Computed values

orthorhombic SiSe2 (space group Ibam), -0.75% biaxial strain in the (001) plane
functional: rev-vdW-DF2
mean atomic volume: 27 Å^3/atom
measured: unstrained SiSe2 (Ibam): volume 28.28 Å³/atom (diffraction)

Mg3Zn3S4Se2 (space group Cm)
functional: DFT-PBEsol
density: 4.069 g/cm3
mean nearest-neighbor separation: 2.386 Å
a: 13.11 Å
unit-cell parameter b: 3.742 Å
lattice parameter c: 9.973 Å
conventional unit-cell parameter β: 112.2 deg

rhombohedral ZnPTe$_3$ (space group R$\bar{3}$), in the unit cell of MnPTe$_3$
functional: rev-vdW-DF2
mean nearest-neighbor separation: 2.495 Å
average distance from the Zn site to its 6 nearest neighbors: 2.820 Å

orthorhombic Sc$_2$In$_3$AlN$_6$ (space group Amm2), uniaxial ε_[010] = +3%, ε$_⊥$ = 0
functional: DFT-PBEsol
CBM effective mass: 0.17 m₀

hexagonal ZrN (space group P6$_3$/mmc), in the unit cell of NbN
functional: DFT (r2SCAN)
remark: without LO-TO splitting
ω$_{max}$(Γ): 657 1/cm

trigonal WMoS$_3$Se (space group P3m1)
functional: PBE+D3(BJ)
CBM effective mass: 0.66 m₀

cubic RePdAgIn (space group F$\bar{4}$3m), in the unit cell of MnPdAgIn
functional: DFT-PBEsol
mean nearest-neighbor separation: 2.770 Å
average distance from the Re site to its 8 nearest neighbors: 2.770 Å

rhombohedral NiO (space group R$\bar{3}$m), uniaxial strain ε = -1.5% along [11$\bar{2}$0]
functional: DFT-PBEsol
largest single-site spin moment (m$_{max}$): 1.259 μB
ΔE vs. the undeformed cell: 1.134 meV/atom
uniaxial normal stress (compression negative): -2.661 GPa
measured: unstrained NiO (rhombohedral, R-3m): ordered moment 2 μB (for Ni, neutron diffraction)

rutile HfO$_2$, rutile-type starting structure
functional: HSE06@PBE
computed bandgap energy: 5.8 eV
measured: HfO2 (monoclinic, P21/c): band gap 5.7 eV

cubic YAl$_3$N$_4$ (space group Pm$\bar{3}$m), in the unit cell of ScAl$_3$N$_4$
functional: DFT (r2SCAN)
computed bandgap energy: 2.2 eV

tetragonal MgGeO$_2$ (space group P4/nmm)
functional: DFT (LDA)
mean atomic volume: 13 Å^3/atom

SiWO5 (space group I4mm), at 5 GPa
functional: DFT-PBEsol
mean atomic volume: 14 Å^3/atom

4H-Cu
functional: DFT-PBEsol
mean atomic volume: 11 Å^3/atom
measured: Cu (Fm-3m): volume 11.81 Å³/atom (diffraction)

monoclinic BaCaCd$_4$Sb$_4$ (space group P2/m), uniaxial ε_[010] = +4.5%, ε$_⊥$ = 0
functional: revPBE
remark: doubtful
density of states within about 0.2 eV of the Fermi energy: 0.035 states/eV per atom

monoclinic Ta$_4$Nb$_2$N$_3$ (space group Cm), biaxially strained by -1% in the (001) plane
functional: PET-OMat-S (machine-learned potential)
ΔE vs. the undeformed cell: 3.312 meV/atom
mean biaxial stress (tension positive): -3.944 GPa

rhombohedral TlNdTe$_2$ (space group R$\bar{3}$m)
functional: DFT-PBEsol
magnetic moment: 0.8 Bohr magnetons per atom

trigonal LaYS$_3$ (space group P3m1)
functional: DFT-PBE
remark: without LO-TO splitting
ω$_{max}$(Γ): 278 1/cm

2H-SiC (space group P63mc)
functional: DFT (r2SCAN)
mean atomic volume: 10 Å^3/atom
measured: volume 10.34 Å³/atom (diffraction)

hexagonal Mg$_2$PtHg (space group P6$_3$/mmc)
functional: DFT (LDA)
mean atomic volume: 19 Å^3/atom

RbAgI2 (space group P-3m1), at 3 GPa
functional: PET-MAD-S 1.6 (machine-learned potential)
lowest zone-center optical phonon frequency (negative if imaginary): 66.81 1/cm

rhombohedral Ba$_2$SbTaO$_6$ (space group R$\bar{3}$)
functional: DFT (r2SCAN)
computed bandgap energy: 2.0 eV

orthorhombic Cu$_2$NiCrF$_7$ (space group Imma)
functional: PBE+U
a: 7.507 Å
unit-cell parameter b: 10.54 Å
lattice parameter c: 6.972 Å

monoclinic InScAl$_2$O$_6$ (space group P2$_1$/c), biaxially strained by -0.5% in the (001) plane
functional: PET-MAD-S 1.6 (machine-learned potential)
ΔE vs. the undeformed cell: 0.482 meV/atom
mean biaxial stress (tension positive): -1.465 GPa

trigonal Sc$_2$YN$_3$ (space group P$\bar{3}$m1)
functional: SevenNet-l3i5 (machine-learned potential)
elastic constant C$_{44}$: 119.6 GPa
VRH Poisson's ratio: 0.218
polycrystalline longitudinal sound velocity: 8.337 km s⁻¹
speed of sound (shear waves, polycrystal): 5.006 km s⁻¹
θ$_D$ from elastic constants: 708.1 K

hexagonal Zn$_4$InMnO$_7$ (space group P6$_3$/mmc)
functional: PBE+U
a: 3.372 Å
lattice parameter c: 32.88 Å

Cd4S3Se (space group R-3m)
functional: DFT (r2SCAN)
computed bandgap energy: 0.2 eV

Bi2FeInO6 (space group R3)
functional: DFT (r2SCAN)
magnetic moment: 0.5 Bohr magnetons per atom

cubic spinel Mn3O4 (space group Fd-3m)
functional: DFT-PBEsol
mean atomic volume: 10 Å^3/atom
measured: Mn3O4 (I41/amd): volume 11.21 Å³/atom (diffraction)

monoclinic Mg$_3$Hg$_3$Zn$_2$S$_8$ (space group C2/m)
functional: DFT (r2SCAN)
average distance from the Hg site to its 6 nearest neighbors: 3.045 Å

orthorhombic InB$_2$P$_3$ (space group Imm2)
functional: MACE-MPA-0 (machine-learned potential)
bulk modulus: 101 GPa

rhombohedral NaLiTa$_2$O$_6$ (space group R32)
functional: DFT-PBE
remark: doubtful: it includes the strain energy of another functional's geometry
formation energy from the elements: -2.7 eV atom⁻¹

tetragonal KPd$_2$As$_2$ (space group P4/mmm)
functional: DFT-PBE
density of states within about 0.2 eV of the Fermi energy: 0.627 states/eV per atom
isotropic shear modulus μ (Hill approximation): 19.78 GPa
VRH Young's modulus: 51.13 GPa
elastic constant C$_{11}$: 108.0 GPa
elastic constant C$_{12}$: 20.78 GPa
elastic constant C$_{13}$: 24.81 GPa